Computed values

r2SCAN+U predicts that clinopyroxene manganese metagermanate has a volume per atom of 12 Å3/atom. Experiment gives MnGeO3 (Pbca) a volume of 12.20 Å³/atom (diffraction). r2SCAN predicts that beta-barium tetraborate has a r.m.s. amplitude of vibration of barium parallel to the a axis at 298 K of 0.070 angstrom, a r.m.s. amplitude of vibration of barium parallel to the b axis at 298 K of 0.071 angstrom, a root-mean-square displacement of barium along the c axis at 298 K of 0.068 angstrom, a r.m.s. amplitude of vibration of boron parallel to the a axis at 298 K of 0.059 angstrom, a r.m.s. amplitude of vibration of boron parallel to the b axis at 298 K of 0.058 angstrom and a root-mean-square displacement of boron along the c axis at 298 K of 0.059 angstrom. HSE06 with spin–orbit coupling predicts that electrons as charge carriers in orthorhombic palladium diselenide has a Seebeck coefficient at 600 K and a carrier concentration of 1e+18 cm⁻³ of -494 μV K⁻¹, a Seebeck coefficient at 600 K and a carrier concentration of 1e+19 cm⁻³ of -381 μV K⁻¹, a Seebeck coefficient at 600 K and a carrier concentration of 1e+20 cm⁻³ of -195 μV K⁻¹ and a Seebeck coefficient at 600 K and a carrier concentration of 1e+21 cm⁻³ of -68 μV K⁻¹. r2SCAN gives Ba2Ru7O18 (space group P-1) an average on-site harmonic force constant for barium of 74 N/m, an average on-site harmonic force constant for ruthenium of 485 N/m and an average on-site harmonic force constant for oxygen of 207 N/m. r2SCAN with spin–orbit coupling gives arsenopyrite-type rhodium diphosphide (remark: The undoped crystal's own electrons and holes change the coefficient by 10 μV/K or more up to 10¹⁹ per cm³ at 600 K and up to 10¹⁹ at 900 K, and the second set's often at heavier doping and lower temperature too. Those values hang on the gap, and on giving electrons and holes the same relaxation time. r2SCAN usually makes a gap too narrow. HSE06 gives these bands a gap of 0.81 eV) a Seebeck coefficient S of the undoped material at room temperature of 584 μV K⁻¹, a Seebeck coefficient S of the undoped material at 600 K of 347 μV K⁻¹ and a Seebeck coefficient S of the undoped material at 900 K of 249 μV K⁻¹. r2SCAN+rVV10 predicts that potassium yttrium telluride (KYTe2) (space group R-3m, #166) has a phonon cut-off frequency ν_max of 197 1/cm, a highest Γ-point LO phonon wavenumber of 197 1/cm, a mean vibrational frequency of 108 1/cm, a Debye temperature from the mean lattice vibrational frequency of 208 K, a max. phononic bandgap width of 0 1/cm and a vibrational energy at 0 K of 20.2 meV atom⁻¹. r2SCAN gives barium platinum titanium oxide (Ba4PtTi2O10) (space group Cmce, #64) (at a temperature of 300 K) an intragranular κ_lat along the a axis (grain size 100 nm) of 2.0 W/m-K, an intragrain lattice thermal conductivity along b for a grain size of 100 nm of 1.2 W/m-K and a lattice thermal conductivity along the c axis within a single 100 nm grain of 1.7 W/m-K. HSE06 with spin–orbit coupling predicts that electrons as charge carriers in bismuth indium telluride (BiInTe) (space group Pnma, #62) has a max. power factor/τ (Seebeck magnitude ≥ 100 μV/K, T = 300 K) of 5.3 ×10¹⁰ W/(m K² s). r2SCAN with spin–orbit coupling gives Rh5Mg2GeB2 (space group P4/mbm, #127) (remark: The undoped crystal's own electrons and holes change the coefficient by 10 μV/K or more up to 10²⁰ per cm³ at 300 K, up to 10²⁰ at 600 K and up to 10²¹ at 900 K, and the second set's often at heavier doping and lower temperature too. Those values hang on the overlap, and on giving electrons and holes the same relaxation time. r2SCAN can close a real gap) an undoped electrical conductivity over relaxation time along the a axis at room temperature of 120 ×10¹⁸ per Ω m s, an undoped electrical conductivity over relaxation time along the a axis at 600 K of 120 ×10¹⁸ per Ω m s, an undoped electrical conductivity over relaxation time along the a axis at 900 K of 120 ×10¹⁸ per Ω m s, an intrinsic c-axis conductivity per unit relaxation time (σc/τ) at room temperature of 220 ×10¹⁸ per Ω m s, an intrinsic c-axis conductivity per unit relaxation time (σc/τ) at T = 600 K of 230 ×10¹⁸ per Ω m s and an intrinsic c-axis conductivity per unit relaxation time (σc/τ) at T = 900 K of 240 ×10¹⁸ per Ω m s. r2SCAN with spin–orbit coupling gives electrons as charge carriers in lithium niobite (LiNbO2) a Seebeck coefficient at 600 K and a carrier concentration of 1e+18 cm⁻³ of -793 μV K⁻¹, a Seebeck coefficient at 600 K and a carrier concentration of 1e+19 cm⁻³ of -595 μV K⁻¹, a Seebeck coefficient at 600 K and a carrier concentration of 1e+20 cm⁻³ of -399 μV K⁻¹ and a Seebeck coefficient at 600 K and a carrier concentration of 1e+21 cm⁻³ of -216 μV K⁻¹. r2SCAN with spin–orbit coupling gives electrons as charge carriers in silver bismuth fluoride (AgBi4F13) (space group I-4, #82) (remark: The electrons are so heavy that they may hop rather than move in bands, which the calculation assumes) a Seebeck coefficient at room temperature and a carrier concentration of 1e+18 cm⁻³ of -755 μV K⁻¹, a Seebeck coefficient at room temperature and a carrier concentration of 1e+19 cm⁻³ of -556 μV K⁻¹, a Seebeck coefficient at room temperature and a carrier concentration of 1e+20 cm⁻³ of -358 μV K⁻¹ and a Seebeck coefficient at room temperature and a carrier concentration of 1e+21 cm⁻³ of -157 μV K⁻¹. r2SCAN+rVV10 gives SnTe2 (space group P-3m1) a nearest-neighbour Sn–Te distance of 2.96 angstrom. r2SCAN gives Zn2Ge2AsP3 (space group C2, #5) (remark: signs depend on the cell's orientation) a r12^ion of 0.39 pm/V, a r61^ion of 0.47 pm/V, a r32^ion of -0.33 pm/V, a r43^ion of -0.37 pm/V, a r41^ion of -0.26 pm/V and a r52^ion of -0.24 pm/V. r2SCAN predicts that La2N2Se (space group C2/c) has a shortest N–N bond length of 1.38 angstrom, a nearest-neighbour La–N distance of 2.29 angstrom and a nearest-neighbour La–Se distance of 3.09 angstrom. r2SCAN predicts that CdSb2O6 (space group P-31m, #162) (at a temperature of 300 K) has an ω at 50% κph accumulation (100 nm grains) of 87 1/cm and an ω at 90% κph accumulation (100 nm grains) of 308 1/cm. r2SCAN with spin–orbit coupling gives electrons as charge carriers in barium iridium phosphide (BaIrP) (space group P2_13, #198) (remark: The undoped crystal's own electrons and holes change the coefficient by 10 μV/K or more up to 10²¹ per cm³ at 300 K, up to 10²¹ at 600 K and up to 10²¹ at 900 K, and the second set's often at heavier doping and lower temperature too. Those values, of which some even have their sign reversed, hang on the overlap, and on giving electrons and holes the same relaxation time. r2SCAN can close a real gap. HSE06 gives these bands no gap) a peak relaxation-time-normalized power factor at room temperature of 0.018 ×10¹⁰ W/(m K² s), a peak relaxation-time-normalized power factor at 600 K of 0.050 ×10¹⁰ W/(m K² s) and a peak relaxation-time-normalized power factor at 900 K of 0.082 ×10¹⁰ W/(m K² s).